crystal, space group, system, functional, remark, result, measured
NbAs, I41md, -1% biaxial strain in the (110) plane, SCAN, -, theoretical electronic band gap 0.0 eV, "unstrained NbAs (I41md): band gap = 0 eV (a metal, no gap)"
monoclinic Cd3Fe3VO8, C2/m, -, PBE+U, -, ΔH_f -1.6 eV per atom, -
monoclinic SnSi7C8, Pm, -, HSE06@PBE, -, theoretical electronic band gap 2.5 eV, -
trigonal MnVSb2, P-3m1, -, GGA-PBEsol, -, volume 19 Å^3/atom, -
trigonal TaMo3S5Se3, P3m1, +1% biaxial strain in the (0001) plane, rev-vdW-DF2, -, volume 19 Å^3/atom, -
tetragonal Ba2PbSnO6, P4/mmm, -0.75% biaxial strain in the (001) plane, PET-MAD-S 1.6 (machine-learned potential), -, strain energy 1.657 meV per atom; ⟨σ_∥⟩ (tension positive) -2.360 GPa, -
trigonal VSnS4, P-3m1, +0.5% uniaxial strain along [1-100], optB88-vdW, -, "near-Fermi-level density of states (DOS, window half-width ≈ 0.2 eV) 0.332 states/eV per atom; degree of spin polarisation around E_F 89.48 %; highest spin magnetic moment among all atomic sites 1.208 Bohr magnetons", -
tetragonal Hg5Se4Te, I-4m2, -, r²SCAN+D4, without LO-TO splitting, highest phonon wavenumber at q = 0 (without LO–TO splitting) 164 1/cm, -
HfZrSe4, -, "sheet, +1% uniaxial strain along a shortest lattice vector", LDA, -, strain energy 0.765 meV per atom; uniaxial stress as force per unit width (positive for tension) 0.702 N/m, -
SnSiO4, I-4, on the lattice of GeSiO4, r²SCAN, doubtful, m_h* (harmonic average over directions) 3.115 m0, -
rhombohedral TlInNP, R3m, -, PBE+D3(BJ), doubtful: it includes the strain energy of another functional's geometry, ΔH_f 0.4 eV per atom, -
β-cristobalite silica, Fd-3m, "+2.4% uniaxial strain along [001], other dimensions held", Vashishta (force field), -, "strain energy 1.998 meV per atom; uniaxial stress (+ tensile, − compressive) 1.527 GPa", -
NiAs-type molybdenum mononitride, P6_3/mmc, -0.5% biaxial strain in the (0001) plane, GGA-PBEsol, -, strain along the (0001) plane normal 0.310 %, -
monoclinic PtReS4, P2/m, -, GGA-PBE, -, "near-Fermi-level density of states (DOS, window half-width ≈ 0.2 eV) 0.546 states/eV per atom", -
orthorhombic Rb2PbPBr, Cmmm, -, GGA-PBE, -, ΔH_f -0.6 eV per atom, -
mäkinenite (nickel selenide), -, -, WC, -, "near-Fermi-level density of states (DOS, window half-width ≈ 0.2 eV) 0.522 states/eV per atom", -
rhombohedral InAlO3, R3c, -, PW91, doubtful, m_h* (harmonic average over directions) 2.853 m0, -
tetragonal yttrium orthoaluminate (YAlO3), I4/mcm, -, GW (G₀W₀@PBE), -, theoretical electronic band gap 5.5 eV, -
CuPt-ordered GaAlAs2, -, -1.5% uniaxial strain along [0001], GFN1-xTB (tight binding), -, lowest zone-center optical phonon frequency (negative if imaginary) 41.62 1/cm, -
trigonal Li3LaBi2, P-3m1, +1% biaxial strain in the (0001) plane, r²SCAN0, -, theoretical electronic band gap 1.1 eV, -
cubic AlGa3P4, P-43m, on the lattice of AlIn3P4, PET-OMat-S (machine-learned potential), -, lowest zone-center optical phonon frequency (negative if imaginary) 102.3 1/cm, -
tetragonal KAg2PS4, I-42m, +1% biaxial strain in the (100) plane, B3LYP, -, theoretical electronic band gap 2.6 eV, "unstrained KAg2PS4 (I-42m): optical gap = 2.92 eV (at an unstated temperature, from a Tauc plot)"
TlP, Pm-3m, -, GGA-PBEsol, doubtful, avg. Fermi velocity v_F 9.273 10⁵ m/s, -
ScAl5N6, R32, -, MACE-MPA-0+D3(BJ) (machine-learned potential), without LO-TO splitting, highest phonon wavenumber at q = 0 (without LO–TO splitting) 754 1/cm, -
trigonal FeCoPd, P3m1, -, GGA-PBEsol, -, ΔH_f 0.1 eV per atom, -
orthorhombic Ba2Zr2SSe5, Amm2, -, GGA-PBE, -, lattice parameter a 6.407 Å; length of lattice vector b 7.216 Å; lattice constant c 12.41 Å; volumetric mass density 5.119 g/cm3; mean nearest-neighbor separation 2.821 Å, -
cubic Cs4SeS4, P-43m, -, PET-MAD-S 1.6 (machine-learned potential), -, ΔH_f -0.9 eV per atom, -
gallium nitride (GaN), -, -, GGA-PBE, -, ΔH_f -0.5 eV per atom, formation enthalpy = -100 kJ/mol
monoclinic PdAu2Cu3Sn2, Pm, -, GGA-PBE, -, average Au-site bond length (12 nearest neighbors) 2.901 Å, -
silicon (Si), -, -, GGA-PBE, -, G_H 62.12 GPa; Young's modulus (Voigt–Reuss–Hill average) 151.1 GPa; C11 152.6 GPa; C12 56.70 GPa; C44 73.89 GPa, "shear modulus = 66.2 GPa, Young's modulus = 170 GPa (single crystal, LSI chip), C11 = 166 GPa (diamond, ultrasonic wave propagation), C12 = 64 GPa (cubic, single crystal, 298 K), C44 = 79.56 GPa (cubic, single crystal)"
orthorhombic Pb3ZrTi2O9, Pmm2, "+2% biaxial strain in the (001) plane, other dimensions held", GGA-PBE, -, strain energy 8.010 meV per atom; ⟨σ_∥⟩ (tension positive) 4.624 GPa, -
tetragonal BaTiO3, P4mm, +1% biaxial strain in the (001) plane, GGA-PBEsol, -, theoretical electronic band gap 1.8 eV, BaTiO3 (P4mm): band gap = 3.3 eV (n-type)